Computed values

Q: What does r2SCANh give for ferroelectric LiTaO3 [R3c]?
A: The average volume per atom is 10.4 Å³/atom.
Experiment gives LiTaO3 (R3c) a volume of 10.56 Å³/atom (diffraction).

Q: What does HSEsol give for monoclinic Tl2CS3 [C2/c]?
A: The theoretical lowest direct bandgap is 2.52 eV, the bandgap calculated with spin–orbit coupling (SOC) is 2.42 eV, the crystallographic density D_x is 5.65 g/cm³ and the formation energy with respect to competing phases is 114 meV atom⁻¹.

Q: What does r2SCAN give for orthorhombic Y2CuGe3 [Fmmm]?
A: The electrical resistivity of a square nanowire 8 nm wide at 300 K (r2SCAN, with any SOC correction) is 64.6 uOhm cm, the r2SCAN Drude scattering time τ of electrons at 300 K, including any SOC correction is 10.1 fs, the electrical resistivity due to phonon scattering at 77 K in the Ziman approximation, using r2SCAN with any correction for spin-orbit interaction is 9.73 uOhm cm, the Drude plasma energy at the r2SCAN level, with any correction for the spin-orbit interaction is 3.09 eV, the r2SCAN phonon-limited temperature coefficient of resistivity α at 300 K with any correction for spin-orbit coupling is 0.351 % per K and the ρ_max/ρ_min over directions (r2SCAN, SOC-corrected where applicable) is 1.55.

Task: estimate the HSE06 result for trigonal LiLuTe2 [P3m1] (temperature: 300).
Answer: lattice thermal conductivity along the c axis at 300 K (BTE, HSE06) 2.81 W/(m·K)

Task: estimate the r2SCAN+rVV10 result for tetragonal Ga4GeSb2Te [I-4].
Answer: average volume per atom 27.3 Å³/atom

Q: What does HSE06 give for monoclinic Gd2Mo3O12 [C2/c]?
A: The theoretical lowest direct bandgap is 4.70 eV and the bandgap calculated with spin–orbit coupling (SOC) is 4.69 eV.

Task: estimate the r2SCAN+U, with HSE06's ε∞ result for monoclinic ZrV3O9 [C2/c].
Answer: highest zone-centre phonon wavenumber with the longitudinal-optical (LO) correction 1018 1/cm

Task: estimate the strained cells' levels (r2SCAN, without spin-orbit coupling) result for Sc2TiO5 [Cmcm] (temperature: 900, bands: hse06, carriers: holes, doping: 19).
Answer: valence-band deformation potential 1.6 eV

Task: estimate the HSE06 result for tetragonal Sr5Bi3N [I4/mcm].
Answer: theoretical E_gap 1.08 eV

Q: What does HSE06 give for tetragonal AgBTe2 [I-42d]?
A: The phonon thermal conductivity along a at 300 K from the BTE with HSE06 force constants is 1.71 W/(m·K), the HSE06-BTE κ_l ∥ b at 300 K is 1.71 W/(m·K), the lattice thermal conductivity along the c axis at 300 K (BTE, HSE06) is 1.36 W/(m·K), the phonon MFP at 50% of cumulative κ_L at 300 K from the HSE06 Boltzmann transport equation is 25.5 nm, the orientation-averaged phonon thermal conductivity at 300 K excluding phonon-isotope scattering (BTE with the HSE06 hybrid functional) is 1.63 W/(m·K) and the τ_4ph⁻¹/τ_tot⁻¹ for heat-carrying phonons at T = 300 K (HSE06, Boltzmann equation) is 14.3 %.

Q: What does r2SCAN give for Cd2SiO4 [Imma]?
A: The total magnetic moment per atom is 0.00 μ_B/atom.

Q: What does r2SCAN give for a (001) slab of monoclinic CaAl2O4 [P21/m]?
A: The specific surface energy is 1.29 J/m2.

Q: What does r2SCAN0 give for hexagonal Y2O2S [P-3m1]?
A: The theoretical lowest direct bandgap is 5.33 eV, the bandgap calculated with spin–orbit coupling (SOC) is 5.06 eV, the crystallographic density D_x is 4.93 g/cm³ and the formation energy with respect to competing phases is -106 meV atom⁻¹.
In the lab, it shows a band gap of 4.8 eV and a density of 4.9 g/cm³ (hexagonal).

Task: estimate the HSE06 result for double perovskite Ba2LuSbO6.
Answer: theoretical lowest direct bandgap 5.35 eV

Task: estimate the r2SCAN+U result for LiTiVO4 [P43].
Answer: maximum local magnetic moment 1.48 μB, magnetization 0.00 T and lowest energy among non-FM spin configurations, referenced to FM -5 meV per magnetic atom

Task: estimate the r2SCAN result for orthorhombic GeSiO4 [C2221].
Answer: total magnetic moment per atom 0.00 μ_B/atom

Task: estimate the r2SCAN result for wurtzite-derived BeSiN2.
Answer: ΔH_f -1.40 eV/atom

Task: estimate the r2SCAN+DMFT at 600 K with a fixed double counting result for Co7Ga3 [C2/m].
Answer: relative change in resistivity for a tenfold reduction in the assumed scattering rate 11 % and electronic thermal conductivity κ_e in the paramagnetic state at 600 K from DMFT 10.1 W/(m·K)

Task: estimate the r2SCANh result for langasite-type La3Ga5SnO14.
Answer: theoretical lowest direct bandgap 5.13 eV, bandgap calculated with spin–orbit coupling (SOC) 5.02 eV, crystallographic density D_x 6.04 g/cm³ and formation energy with respect to competing phases -4 meV atom⁻¹
In the lab, it shows a band gap of 4.6 eV (UV-vis absorption edge).

Q: What does HSE06 give for HgZn4Se5 [R3m]?
A: The theoretical lowest direct bandgap is 1.26 eV.

Task: estimate the ensemble Monte Carlo (on r2SCAN's valleys corrected by HSE06) result for scheelite-type AgTcO4 [I41/a] (remark: with couplings borrowed from higher states).
Answer: electron drift velocity reduction from E_peak to 2E_peak 7 %, peak electron drift velocity 0.59 10⁷ cm/s, electric field to reach 90% of the maximum electron drift velocity 680 kV/cm, longitudinal electron mobility (∥ E, Monte Carlo) 17 cm²/(V s), mean electron energy ⟨E⟩ (F = 300 kV/cm) 0.068 eV and mean electron velocity over the first 50 nm of travel (E = 300 kV/cm) 0.36 10⁷ cm/s

Task: estimate the DD-r2SCANH with spin-orbit coupling result for SrSiN2 [P21/c].
Answer: theoretical E_gap 4.94 eV
In experiments on it, the optical gap is 4.2 eV (roughly, at an unstated temperature).

Q: What does r2SCAN give for the (001) surface of Ni3PtSi4 [P21/m] (no spin)?
A: The work function Φ is 4.72 eV.

Q: What does r2SCAN give for trigonal KBaGa [P-3m1]?
A: The ΔH_f is -0.31 eV/atom.